{"compound": "Al2TeS4", "space_group": "C2/m", "method": "rev-vdW-DF2", "theoretical bandgap [eV]": 1.50}
{"compound": "K2Na2PoTe", "space_group": "#129", "method": "DFT-PBEsol", "theoretical bandgap [eV]": 1.44}
{"compound": "Ag3Zn2F7", "space_group": "#139", "system": "at 4 GPa", "method": "hybrid DFT (HSE06)", "theoretical bandgap [eV]": 3.16}
{"compound": "CaCu3Si2", "space_group": "P6/mmm", "method": "hybrid DFT (HSE06)", "theoretical bandgap [eV]": 0.00}
{"compound": "As2S2Se", "space_group": "R-3m", "experimental value": "As2S2Se (amorphous): optical gap 1.79 eV (298 K, photon energy where absorption coefficient is about 8 cm-1, optical transmission)", "method": "HSE06+D3(BJ)", "theoretical bandgap [eV]": 1.19}
{"compound": "Mg3Zn3S4Se2", "space_group": "#156", "system": "-2% uniaxial strain along [1-100]", "method": "r²SCAN50", "theoretical bandgap [eV]": 5.63}
{"compound": "KTlAu2I4", "space_group": "#23", "method": "DFT (r2SCAN)", "theoretical bandgap [eV]": 2.68}
{"compound": "Mo2CrMn3", "space_group": "#166", "method": "hybrid DFT (HSE06)", "theoretical bandgap [eV]": 0.00}
{"compound": "InGaAlN3", "space_group": "#115", "system": "Pmm2 order with 40% unlike pairs", "method": "mBEEF", "remark": "doubtful: a label or description may not fit the structure that was computed", "theoretical bandgap [eV]": 1.50}
{"compound": "W2GaC", "space_group": "#194", "system": "on the lattice of Cr2GaC", "method": "MS1", "theoretical bandgap [eV]": 0.00}
{"compound": "LaYAl2", "space_group": "#225", "method": "DFT (r2SCAN)", "theoretical bandgap [eV]": 0.00}
{"compound": "In3GaPSb3", "space_group": "#6", "method": "DFT-PBEsol", "theoretical bandgap [eV]": 0.00}
{"compound": "Ag4SbBi", "space_group": "#216", "method": "hybrid DFT (HSE06)", "theoretical bandgap [eV]": 0.00}
{"compound": "cubic strontium titanate", "space_group": "#221", "system": "+4.5% shear strain between [001] and [110]", "experimental value": "unstrained SrTiO3 (cubic perovskite, Pm-3m): band gap 3.2 eV", "method": "SOGGA11-X", "theoretical bandgap [eV]": 5.35}
{"compound": "In5AlP6", "space_group": "#6", "method": "hybrid DFT (HSE06)", "theoretical bandgap [eV]": 1.75}
{"compound": "1T-vanadium disulfide", "system": "-0.5% biaxial strain in the (10-10) plane", "method": "PBEsol+DMFT", "theoretical bandgap [eV]": 0.00}
{"compound": "Cd2AlIn3O8", "space_group": "R-3m", "method": "DFT (LDA)", "theoretical bandgap [eV]": 1.11}
{"compound": "Zr4MoIr3", "space_group": "#139", "method": "AM05", "theoretical bandgap [eV]": 0.00}
{"compound": "VCrC", "space_group": "#162", "system": "on the lattice of VCrN", "method": "DFT (r2SCAN)", "theoretical bandgap [eV]": 0.00}
{"compound": "ruthenium tetroxide (RuO4)", "space_group": "#15", "system": "+2% biaxial strain in the (001) plane", "method": "rev-vdW-DF2", "theoretical bandgap [eV]": 2.36}
{"compound": "molybdenum trioxide-II", "space_group": "#11", "system": "-1.5% biaxial strain in the (001) plane", "experimental value": "unstrained MoO3 (orthorhombic alpha-MoO3, Pnma): band gap 3.2 eV", "method": "M06", "theoretical bandgap [eV]": 3.86}
{"compound": "Ti2Mo5Co", "space_group": "#47", "system": "+2% uniaxial strain along [100]", "method": "hybrid DFT (HSE06)", "theoretical bandgap [eV]": 0.00}
{"compound": "Ni5Cu4Ge2Sb", "space_group": "P3m1", "method": "hybrid DFT (HSE06)", "theoretical bandgap [eV]": 0.00}
{"compound": "C22H18B2", "space_group": "P21/c", "system": "at 2 GPa", "method": "r²SCAN0", "theoretical bandgap [eV]": 3.45}